First-principles data

Compound & Space group & System & measured & Functional & Result \\
\hline
2H-tungsten(IV) telluride & P6_3/mmc & 2D form, number of layers: 3 & - & optB86b-vdW & cleavage energy 0.42 J m-2 \\
ferroelectric lithium metatantalate & - & - & formation enthalpy -1416 kJ/mol, or -2.935 eV/atom (rhombohedral, powder, 298 K, oxide melt solution calorimetry with thermochemical cycle) & r2SCAN & formation energy from the elements -2.95 eV atom⁻¹ \\